DFT results

Compound; Space group; Case; Method; Atomic volume [A^3/atom]; expt.
TaGe2; I4/mmm; -; r²SCAN; 16.1; TaGe2 (P6222): volume = 15.79 Å³/atom (diffraction)
Pd8Al; I4/mmm; -; mBEEF; 14.5; -
MnPdNiGa; I-4m2; -; PET-OMat-S (machine-learned potential); 13.5; -
Cs3TaSe4; I-42m; -; r²SCAN; 51.4; -
CsRbAgAs; P2_1/m; -; r²SCAN; 35.1; -
C9Cl5N; P-1; -; SevenNet-0+D3(BJ) (machine-learned potential); 18.2; -
BaSbH; P1; +3% biaxial strain in the (010) plane; GGA-PBEsol; 28.7; -
CaCuO2; P2_1/m; at 4 GPa; HSE; 12.0; -